Calculated properties

CdPbSTe (space group R3m), (11-20)-oriented surface, 4.2 Å film; LDA; conduction band minimum below the vacuum level 3.62 eV
W2MoGe2Si4 (space group Fmm2); r²SCAN; density of electronic states g(E) within roughly 0.2 eV on either side of the Fermi level 0.090 states/eV per atom
HfTi2N3 (space group I4/mmm); PET-MAD-S 1.6 (machine-learned potential) (remark: without LO-TO splitting); ω_max(Γ) 577 cm⁻¹
SnGe (space group R-3m), (0001)-oriented surface, 14.4 Å film, hydrogen-capped; PBEsol (remark: doubtful: the k-points may have missed a band edge, or a crossing of bands); ionization potential 4.62 eV
InBP2 (space group R3m), neutral V_In, 28-atom cell, from the pure elements; PBEsol; defect formation energy -0.25 eV
ThPdSn (space group F-43m); PET-OMat-S (machine-learned potential); formation energy from the elements -0.88 eV atom⁻¹
cubic BaZrO3, Rb_Ba, 1 in 8; PBEsol; cell parameter a 4.192 angstrom; average distance from the impurity site to the 12 nearest atoms 3.033 angstrom; lattice volume change on a per-atom basis 0.114 %
InGa2P2As (space group Imm2), (010)-oriented surface, 4.0 Å film; PBEsol+D3(BJ); calculated electronic band gap 1.20 eV
HfTaCN (space group R3m), neutral N vacancy, 28-atom cell, from the pure elements; rSCAN (remark: doubtful: it includes the strain energy of another functional's geometry); defect formation energy 2.77 eV
In2Al3As5 (space group Cm), neutral In_Al (site 2 of 3), 30-atom cell; HSE06@PBE; calculated maximum bandgap in the neighbourhood of the Fermi energy 1.424 eV; calculated gap between the highest occupied and lowest unoccupied levels 1.424 eV
W2Mo2S5Se3 (space group P3m1), Sb_S (site 4 of 5), 1 in 15; r2SCAN+rVV10 (remark: doubtful: it includes the strain energy of another functional's geometry); substitution energy 2.88 eV
L12 Ni3Mn (space group Pm-3m); MEAM (force field); average volume per atom 11.3 Å³ per atom; vs lab value: volume = 11.60 Å³/atom (diffraction)
CaMgZn4As4 (space group P2/m), Lu_Ca, 1 in 4; PBE (remark: doubtful: it includes the strain energy of another functional's geometry); substitution energy 0.53 eV
In2GaAlP4 (space group P3m1), Sn_Al, 1 in 4; LDA; calculated gap between the highest occupied and lowest unoccupied levels 0.000 eV
SiS2 (space group Pa-3), (001)-oriented surface, 11.4 Å film; revPBE (remark: doubtful: the cells may differ in a second way, such as a distortion that only some of them made, so their differences needn't come from the stated change); calculated minimum direct band gap 2.090 eV
Al2Ge2O7 (space group C2/c), (001)-oriented surface, 13.7 Å film; r2SCAN+rVV10; conduction band minimum below the vacuum level 4.28 eV